According to self-consistent phonons (a learned potential corrected by r2SCAN, on DFT's structure as the potential relaxed it when warm), PbHgF4 in P4/mmm (temperature: 300) has a lowest static frequency in the superlattice at 300 K by SCPH in a potential corrected to r2SCAN of -73 cm⁻¹, a static frequency of the softest mode that doubles the cell at 300 K by SCPH in a potential corrected to r2SCAN of -73 cm⁻¹, a static frequency of the lowest optical mode at Γ at 300 K by SCPH in a potential corrected to r2SCAN of 64 cm⁻¹, a static frequency of the lowest optical mode at Γ, if it's polar, at 300 K by SCPH in a potential corrected to r2SCAN of 64 cm⁻¹ and an anharmonicity σ at 300 K by SCPH as relaxed by a learned potential corrected to r2SCAN of 0.48.
According to self-consistent phonons (a learned potential corrected by r2SCAN, on DFT's structure as the potential relaxed it when warm), HfMo2O8 in P4/nnc (temperature: 300) has a lowest static frequency in the superlattice at 300 K by SCPH in a potential corrected to r2SCAN of 40 cm⁻¹, a static frequency of the softest mode that doubles the cell at 300 K by SCPH in a potential corrected to r2SCAN of 40 cm⁻¹, a static frequency of the lowest optical mode at Γ at 300 K by SCPH in a potential corrected to r2SCAN of 98 cm⁻¹, an anharmonicity σ, with zero-point motion, at 300 K by SCPH in a potential corrected to r2SCAN of 0.19, a volume at 300 K by SCPH in a potential corrected to r2SCAN of 15.02 Å³ per atom and a vibrational free energy at 300 K by SCPH in a potential corrected to r2SCAN of 46.4 meV per atom.
At the self-consistent phonons (a learned potential corrected by r2SCAN+rVV10, on DFT's structure as the potential relaxed it when warm) level, Sn2TeI2 in R-3m (temperature: 300) shows a lowest static frequency in the superlattice at 300 K by SCPH in a potential corrected to r2SCAN of 11 cm⁻¹, a static frequency of the softest mode that doubles the cell at 300 K by SCPH in a potential corrected to r2SCAN of 11 cm⁻¹, a static frequency of the lowest optical mode at Γ at 300 K by SCPH in a potential corrected to r2SCAN of 41 cm⁻¹, a static frequency of the lowest optical mode at Γ, if it's polar, at 300 K by SCPH in a potential corrected to r2SCAN of 41 cm⁻¹, an anharmonicity σ, with zero-point motion, at 300 K by SCPH in a potential corrected to r2SCAN of 0.37 and a volume at 300 K by SCPH in a potential corrected to r2SCAN of 38.00 Å³ per atom.
According to self-consistent phonons (a learned potential corrected by r2SCAN, on DFT's structure as the potential relaxed it when warm), cubic perovskite CsSnCl3 (temperature: 300) has a lowest static frequency in the superlattice at 300 K by SCPH in a potential corrected to r2SCAN of 7 cm⁻¹, a static frequency of the softest mode that doubles the cell at 300 K by SCPH in a potential corrected to r2SCAN of 7 cm⁻¹, a static frequency of the lowest optical mode at Γ at 300 K by SCPH in a potential corrected to r2SCAN of 29 cm⁻¹, a static frequency of the lowest optical mode at Γ, if it's polar, at 300 K by SCPH in a potential corrected to r2SCAN of 29 cm⁻¹, an anharmonicity σ at 300 K by SCPH as relaxed by a learned potential corrected to r2SCAN of 0.6 and a volume at 300 K by SCPH in a potential corrected to r2SCAN of 35.58 Å³ per atom. When it is measured, the volume is 33.35 Å³/atom (diffraction).
At the self-consistent phonons (a learned potential corrected by r2SCAN, on DFT's structure as the potential relaxed it when warm) level, LaMgGeH in P-6m2 (temperature: 300) shows a lowest static frequency in the superlattice at 300 K by SCPH in a potential corrected to r2SCAN of 52 cm⁻¹, a static frequency of the softest mode that doubles the cell at 300 K by SCPH in a potential corrected to r2SCAN of 75 cm⁻¹, a static frequency of the lowest optical mode at Γ at 300 K by SCPH in a potential corrected to r2SCAN of 77 cm⁻¹, a static frequency of the lowest optical mode at Γ, if it's polar, at 300 K by SCPH in a potential corrected to r2SCAN of 77 cm⁻¹, an anharmonicity σ at 300 K by SCPH in a potential corrected to r2SCAN of 0.26 and a volume at 300 K by SCPH in a potential corrected to r2SCAN of 19.26 Å³ per atom.
According to self-consistent phonons (a learned potential corrected by r2SCAN, on DFT's structure as the potential relaxed it when warm), Cu2ScIrS4 in Pm (temperature: 300) has a lowest static frequency in the superlattice at 300 K by SCPH in a potential corrected to r2SCAN of 10 cm⁻¹, a static frequency of the softest mode that doubles the cell at 300 K by SCPH in a potential corrected to r2SCAN of 10 cm⁻¹, a static frequency of the lowest optical mode at Γ at 300 K by SCPH in a potential corrected to r2SCAN of 24 cm⁻¹, a static frequency of the lowest optical mode at Γ, if it's polar, at 300 K by SCPH in a potential corrected to r2SCAN of 24 cm⁻¹, an anharmonicity σ, with zero-point motion, at 300 K by SCPH in a potential corrected to r2SCAN of 0.33 and a volume at 300 K by SCPH in a potential corrected to r2SCAN of 17.20 Å³ per atom.
According to self-consistent phonons (a learned potential corrected by r2SCAN, on DFT's structure as the potential relaxed it when warm), BeGeAs2 in I-42d (temperature: 300) has a lowest static frequency in the superlattice at 300 K by SCPH in a potential corrected to r2SCAN of 52 cm⁻¹, a static frequency of the softest mode that doubles the cell at 300 K by SCPH in a potential corrected to r2SCAN of 76 cm⁻¹, a static frequency of the lowest optical mode at Γ at 300 K by SCPH in a potential corrected to r2SCAN of 104 cm⁻¹, a static frequency of the lowest optical mode at Γ, if it's polar, at 300 K by SCPH in a potential corrected to r2SCAN of 104 cm⁻¹, an anharmonicity σ at 300 K by SCPH in a potential corrected to r2SCAN of 0.18 and a volume at 300 K by SCPH in a potential corrected to r2SCAN of 19.94 Å³ per atom.
At the self-consistent phonons (a learned potential corrected by r2SCAN, on DFT's structure as the potential relaxed it when warm) level, HfZrO4 in P-4m2 (temperature: 300) shows a lowest static frequency in the superlattice at 300 K by SCPH in a potential corrected to r2SCAN of 30 cm⁻¹, a static frequency of the softest mode that doubles the cell at 300 K by SCPH in a potential corrected to r2SCAN of 30 cm⁻¹, a static frequency of the lowest optical mode at Γ at 300 K by SCPH in a potential corrected to r2SCAN of 76 cm⁻¹, a static frequency of the lowest optical mode at Γ, if it's polar, at 300 K by SCPH in a potential corrected to r2SCAN of 76 cm⁻¹, an anharmonicity σ at 300 K by SCPH in a potential corrected to r2SCAN of 0.23 and a volume at 300 K by SCPH in a potential corrected to r2SCAN of 11.34 Å³ per atom.
According to self-consistent phonons (a learned potential corrected by r2SCAN, on DFT's structure as the potential relaxed it when warm), FrAlSiO4 in F-43m (temperature: 300) has a lowest static frequency in the superlattice at 300 K by SCPH in a potential corrected to r2SCAN of 53 cm⁻¹, a static frequency of the softest mode that doubles the cell at 300 K by SCPH in a potential corrected to r2SCAN of 58 cm⁻¹, a static frequency of the lowest optical mode at Γ at 300 K by SCPH in a potential corrected to r2SCAN of 112 cm⁻¹, a static frequency of the lowest optical mode at Γ, if it's polar, at 300 K by SCPH in a potential corrected to r2SCAN of 112 cm⁻¹, an anharmonicity σ at 300 K by SCPH in a potential corrected to r2SCAN of 0.18 and a volume at 300 K by SCPH in a potential corrected to r2SCAN of 17.05 Å³ per atom.
At the self-consistent phonons (a learned potential corrected by r2SCAN, on DFT's structure as the potential relaxed it when warm) level, SrAlSiH in P3m1 (temperature: 300) shows a lowest static frequency in the superlattice at 300 K by SCPH in a potential corrected to r2SCAN of 53 cm⁻¹, a static frequency of the softest mode that doubles the cell at 300 K by SCPH in a potential corrected to r2SCAN of 89 cm⁻¹, a static frequency of the lowest optical mode at Γ at 300 K by SCPH in a potential corrected to r2SCAN of 148 cm⁻¹, a static frequency of the lowest optical mode at Γ, if it's polar, at 300 K by SCPH in a potential corrected to r2SCAN of 148 cm⁻¹, an anharmonicity σ at 300 K by SCPH in a potential corrected to r2SCAN of 0.30 and a vibrational free energy at 300 K by SCPH in a potential corrected to r2SCAN of 42.9 meV per atom.
According to self-consistent phonons (a learned potential corrected by r2SCAN+rVV10, on DFT's structure as the potential relaxed it when warm), TlInBr2 in Fm-3m (temperature: 300) has a lowest static frequency in the superlattice at 300 K by SCPH in a potential corrected to r2SCAN of 13 cm⁻¹, a static frequency of the softest mode that doubles the cell at 300 K by SCPH in a potential corrected to r2SCAN of 14 cm⁻¹, a static frequency of the lowest optical mode at Γ at 300 K by SCPH in a potential corrected to r2SCAN of 34 cm⁻¹, a static frequency of the lowest optical mode at Γ, if it's polar, at 300 K by SCPH in a potential corrected to r2SCAN of 34 cm⁻¹, an anharmonicity σ at 300 K by SCPH as relaxed by a learned potential corrected to r2SCAN+rVV10 of 0.57 and a vibrational free energy at 300 K by SCPH in a potential corrected to r2SCAN of -110.4 meV per atom.
At the self-consistent phonons (a learned potential corrected by r2SCAN, on DFT's structure as the potential relaxed it when warm) level, CsTi2O3F3 in F-43m (temperature: 300) shows a lowest static frequency in the superlattice at 300 K by SCPH in a potential corrected to r2SCAN of 38 cm⁻¹, a static frequency of the softest mode that doubles the cell at 300 K by SCPH in a potential corrected to r2SCAN of 38 cm⁻¹, a static frequency of the lowest optical mode at Γ at 300 K by SCPH in a potential corrected to r2SCAN of 52 cm⁻¹, a static frequency of the lowest optical mode at Γ, if it's polar, at 300 K by SCPH in a potential corrected to r2SCAN of 52 cm⁻¹, an anharmonicity σ at 300 K by SCPH in a potential corrected to r2SCAN of 0.23 and a volume at 300 K by SCPH in a potential corrected to r2SCAN of 15.34 Å³ per atom.
According to self-consistent phonons (a learned potential corrected by r2SCAN, on DFT's structure as the potential relaxed it when warm), cubic perovskite CsGeBr3 (temperature: 300) has a lowest static frequency in the superlattice at 300 K by SCPH in a potential corrected to r2SCAN of -30 cm⁻¹, a static frequency of the softest mode that doubles the cell at 300 K by SCPH in a potential corrected to r2SCAN of -23 cm⁻¹, a static frequency of the lowest optical mode at Γ at 300 K by SCPH in a potential corrected to r2SCAN of -30 cm⁻¹, a static frequency of the lowest optical mode at Γ, if it's polar, at 300 K by SCPH in a potential corrected to r2SCAN of -30 cm⁻¹ and an anharmonicity σ at 300 K by SCPH as relaxed by a learned potential corrected to r2SCAN of 0.92.
According to self-consistent phonons (a learned potential corrected by r2SCAN+rVV10, on DFT's structure as the potential relaxed it when warm), K2PtTe2 in Immm (temperature: 300) has a lowest static frequency in the superlattice at 300 K by SCPH in a potential corrected to r2SCAN of 11 cm⁻¹, a static frequency of the softest mode that doubles the cell at 300 K by SCPH in a potential corrected to r2SCAN of 16 cm⁻¹, a static frequency of the lowest optical mode at Γ at 300 K by SCPH in a potential corrected to r2SCAN of 47 cm⁻¹, an anharmonicity σ at 300 K by SCPH in a potential corrected to r2SCAN+rVV10 of 0.22, a volume at 300 K by SCPH in a potential corrected to r2SCAN of 32.38 Å³ per atom and a vibrational free energy at 300 K by SCPH in a potential corrected to r2SCAN of -59.0 meV per atom.
At the self-consistent phonons (a learned potential corrected by r2SCAN+rVV10, on DFT's structure as the potential relaxed it when warm) level, WMoO6 in Pc (temperature: 300) shows a lowest static frequency in the superlattice at 300 K by SCPH in a potential corrected to r2SCAN of 56 cm⁻¹, a static frequency of the softest mode that doubles the cell at 300 K by SCPH in a potential corrected to r2SCAN of 56 cm⁻¹, a static frequency of the lowest optical mode at Γ at 300 K by SCPH in a potential corrected to r2SCAN of 67 cm⁻¹, a static frequency of the lowest optical mode at Γ, if it's polar, at 300 K by SCPH in a potential corrected to r2SCAN of 67 cm⁻¹, an anharmonicity σ at 300 K by SCPH in a potential corrected to r2SCAN of 0.21 and a volume at 300 K by SCPH in a potential corrected to r2SCAN of 13.06 Å³ per atom.
At the self-consistent phonons (a learned potential corrected by r2SCAN, on DFT's structure as the potential relaxed it when warm) level, GeSi2 in Cmc21 (temperature: 300) shows a lowest static frequency in the superlattice at 300 K by SCPH in a potential corrected to r2SCAN of 43 cm⁻¹, a static frequency of the softest mode that doubles the cell at 300 K by SCPH in a potential corrected to r2SCAN of 70 cm⁻¹, a static frequency of the lowest optical mode at Γ at 300 K by SCPH in a potential corrected to r2SCAN of 83 cm⁻¹, an anharmonicity σ at 300 K by SCPH in a potential corrected to r2SCAN of 0.16, a volume at 300 K by SCPH in a potential corrected to r2SCAN of 21.03 Å³ per atom and a vibrational free energy at 300 K by SCPH in a potential corrected to r2SCAN of 20.7 meV per atom.